SrCaNI in P-3m1 / vdW-DF-cx / mean atomic volume: 24.2 Å³/atom
YAlO3 in Imma, -2% uniaxial strain along [100] / PBEsol / mean atomic volume: 10.0 Å³/atom; vs expt.: unstrained YAlO3 (P63/mmc): volume 12.34 Å³/atom (diffraction)
SrBi2HfO6 in R3, at 6 GPa / PBEsol / mean atomic volume: 14.5 Å³/atom
Ca2LaGaN in P4/mmm / HISS / mean atomic volume: 24.1 Å³/atom
MgCuIn in F-43m / optPBE-vdW / mean atomic volume: 20.8 Å³/atom
Sr2AlBiO6 in I4/m / SevenNet-0 (machine-learned potential) / mean atomic volume: 13.1 Å³/atom
CsMg4PAs2 in P4/mmm / vdW-DF3-opt1 / mean atomic volume: 25.6 Å³/atom
Cd2HgSe3 in Cc, -0.75% biaxial strain in the (001) plane / HSE06 / mean atomic volume: 29.0 Å³/atom